monoclinic Li4SiGeO6 (space group Cm) was studied in rigid-ion Morse (force field), where its bulk elastic modulus equals 71 GPa.
Within SevenNet-0 (machine-learned potential), monoclinic magnesium metasilicate (space group C2/m) is found to have a bulk elastic modulus of 106 GPa. Experiment gives MgSiO3 (perovskite (GdFeO3 type), Pnma) a bulk modulus of 246.4 GPa (Hill average).
Within PET-MAD-S 1.6 (machine-learned potential), TaP (space group I41md) is found to have a bulk elastic modulus of 170 GPa. In the lab, it shows a bulk modulus of 225 GPa (synchrotron XRD in a diamond anvil cell).
GaSc2AlO6 (space group R3) was studied in MACE-MPA-0 (machine-learned potential), where its bulk elastic modulus equals 175 GPa.
Within Stillinger-Weber (force field), monoclinic Cd4Hg2SeSTe4 (space group C2) is found to have a bulk elastic modulus of 47 GPa.
Within SevenNet-0 (machine-learned potential), rhombohedral K2ZnS2O6 (space group R-3m) is found to have a bulk elastic modulus of 50 GPa.
TaAg4W3 (space group Im-3m) was studied in EAM (force field), where its bulk elastic modulus equals 252 GPa.
Within SevenNet-l3i5 (machine-learned potential), orthorhombic GaAlNAs (space group Pmc21) (remark: doubtful: it relaxed to a cell whose proportions differ from the given one's by over 8%) is found to have a bulk elastic modulus of 85 GPa.